Calculated properties

PBEsol run on pyrite-type ruthenium ditelluride finished: theoretical ε(lowest unoccupied) − ε(highest occupied) = 0.000 eV, theoretical max. energy gap near EF = 0.224 eV; vs experimental value: band gap = 0.39 eV (single crystal, optical absorption)
SCAN run on VPO5 (C2/m), neutral V vacancy, 28-atom cell finished: total spin magnetic moment of the cell = 1 Bohr magnetons, largest local magnetic moment (spin contribution) = 0.176 Bohr magnetons
HSE06@PBE run on LuAgSe2 (001) (P2_12_12_1, orthorhombic), 13.4 Å film finished: electron affinity χ = 4.2 eV
r²SCAN run on tetragonal barium dioxide (I4/mmm, tetragonal), Lu_Ba, 1 in 8 finished: total spin magnetic moment of the cell = 1 Bohr magnetons, largest local magnetic moment (spin contribution) = 0.522 Bohr magnetons
LDA run on NbWSe4 (P-6m2, hexagonal), neutral Nb_W, 24-atom cell, from the pure elements (remark: doubtful: it includes the strain energy of another functional's geometry) finished: defect formation enthalpy ΔHf = -0.9 eV
r²SCAN run on hcp aluminium (P6_3/mmc, hexagonal), Cd_Al, 1 in 48 (remark: doubtful) finished: density of states N(E) averaged over approximately EF ± 0.4 eV = 0.348 states/eV per atom
PBE run on orthorhombic iron tetraboride (010), 7.9 Å film (remark: doubtful) finished: theoretical band gap = 0.0 eV; vs experimental value: bulk FeB4 (Pnnm): band gap = 0 eV (a metal, no gap)
PBE run on FeNiB2 (Pmn2_1, orthorhombic) (remark: doubtful) finished: density of states N(E) averaged over approximately EF ± 0.2 eV = 0.269 states/eV per atom
LDA run on LaYO3 (C2/m), (001) surface, 11.4 Å film finished: ionisation energy = 5.3 eV
r²SCAN run on ordered Si0.5Ge0.5 (0001) (P-6m2, hexagonal), 19.4 Å film, hydrogen-capped finished: centre-to-centre vertical distance between the film's highest and lowest atoms other than hydrogen = 16.85 angstrom, shortest distance between non-H atoms = 2.365 angstrom
PBEsol run on magnesium germanium nitride (MgGeN2) (P3m1, trigonal), (11-20) facet, 6.4 Å film finished: ionisation energy = 5.1 eV
PBE run on NaTl-type LiZn (Fd-3m), (111) surface, 14.2 Å film finished: vacuum work function = 2.9 eV
GW (G0W0 from PBE) run on YInSi2O7 (C2, monoclinic) finished: theoretical band gap = 5.9 eV
r²SCAN run on Th4O4SeS3 (I4mm, tetragonal) finished: CBM effective mass = 0.50 m_e
PBEsol run on ordered Sn0.125Ge0.875 (P3m1, trigonal), Bi_Sn, 1 in 4 finished: unit-cell edge length a = 4.103 angstrom, length of lattice vector c = 13.51 angstrom, avg. dopant–NN distance (4 neighbors) = 2.716 angstrom, change in average atomic volume = 1.020 %
HSE06@PBE run on Sn2GeSiO8 (Pmmm), neutral Ge-on-Sn antisite (site 2 of 2), 24-atom cell finished: theoretical max. energy gap near EF = 2.668 eV, theoretical ε(lowest unoccupied) − ε(highest occupied) = 2.668 eV